Calculated properties

Pt<sub>4</sub>Au (space group R-3m)
functional: OFR2
electronic density of states near the Fermi level (within about 0.2 eV): 1.446 states/eV per atom

iron trigallide (space group P4<sub>2</sub>/mnm), at the lattice parameters of OsGa<sub>3</sub>
functional: DFT (r2SCAN)
mean nearest-neighbour distance: 2.463 Å
⟨d<sub>NN</sub>⟩ (Fe site, 9-fold coordination): 2.566 Å

trigonal lithium niobate, biaxially strained by -1% in the (0001) plane
functional: DFT-PBEsol
volume: 10.4 Å^3/atom
observed: unstrained LiNbO3 (R3c): volume 10.63 Å³/atom (293 K, diffraction)

LaSn2 (space group I41/amd)
functional: hybrid DFT (HSE06)
volume: 30.7 Å^3/atom

WNbCN (space group Pmma)
functional: hybrid DFT (HSE06)
remark: doubtful: it includes the strain energy of another functional's geometry
ΔE<sub>f</sub>: -0.47 eV atom⁻¹

KAg<sub>2</sub>BiCl<sub>6</sub> (space group R-3)
functional: DFT (r2SCAN)
static dielectric constant: 9.2

zinc aluminum selenide (space group I-42m)
functional: DFT-PBEsol
volume: 23.4 Å^3/atom
observed: ZnAl2Se4 (I-4): volume 23.58 Å³/atom (diffraction)

Pd<sub>2</sub>In<sub>3</sub> (space group P-3m1), -1% uniaxial deformation along [11-20]
functional: hybrid DFT (HSE06)
volume: 19.9 Å^3/atom